Calculated properties

Crystal, Space group, Case, Theory, Compression modulus [GPa], experiment
Mn2Ni2SiAs, No. 160, -, r²SCAN, 129, -
TlZr3F13, No. 164, -, r2SCAN+rVV10, 51, -
NaAg2Cu2Fe5Se10, No. 82, -, r²SCAN, 58, -
Hf3TaGaSi, No. 5, -, r²SCAN, 156, -
Li3MnAl2NbO7, P3m1, -, r2SCAN+U, 150, -
Cu2V3O6, No. 2, -, r2SCAN+U, 126, -
Ta4Si3, No. 220, -, r²SCAN, 195, -
GdFe3B2, No. 191, -, r²SCAN, 167, -
Li8AgBi3, No. 193, -, r2SCAN+rVV10, 29, -
rock-salt ScSb, Fm-3m, -, r²SCAN, 71, "bulk modulus = 58 GPa (powder, synchrotron X-ray diffraction under pressure)"
MgMnNi2, No. 225, -, r²SCAN, 127, -
CuVMoI6, No. 43, -, r2SCAN+U+rVV10, 15, -
Cd2Zn5Fe2S10, No. 4, -, r2SCAN+rVV10, 52, -
GdTe2, No. 129, -, r²SCAN, 61, -
CoPd2H2, No. 166, -, r²SCAN, 155, -
GaSbSe, No. 156, -, r2SCAN+D4, 43, -
NiTh4N4, No. 139, -, r²SCAN, 172, -
Hf3GeC2, No. 166, -, r²SCAN, 185, -
α-PbO2-type CaCl2, -, -, r²SCAN, 32, -
Cu4Mn3FeIn8O20, Pmm2, -, r²SCAN, 166, -
Rh3Pt5Zn4, No. 123, -, r²SCAN, 223, -
Be(PF6)F, No. 148, -, r2SCAN+rVV10, 13, -
LiMo2O4, No. 74, -, r2SCAN+U, 91, -
In5Se6, No. 12, -, r2SCAN+rVV10, 51, -
D019 Mn3Ga, P63/mmc, -, r²SCAN, 85, -
BiAl3Te3, No. 8, -, r2SCAN+rVV10, 37, -
MgSe, No. 220, -, r²SCAN, 51, "MgSe (Fm-3m): bulk modulus = 62.8 GPa (powder, energy-dispersive X-ray diffraction under pressure)"
VRu8Si7, No. 221, -, r²SCAN, 279, -
Y2BeO4, No. 62, -, r²SCAN, 118, -
HfMnGe, No. 62, -, r²SCAN, 129, -
Y2Co3Ru, R-3m, no spin, r²SCAN, 153, -
LiTi9Co2C9, No. 123, -, r²SCAN, 213, -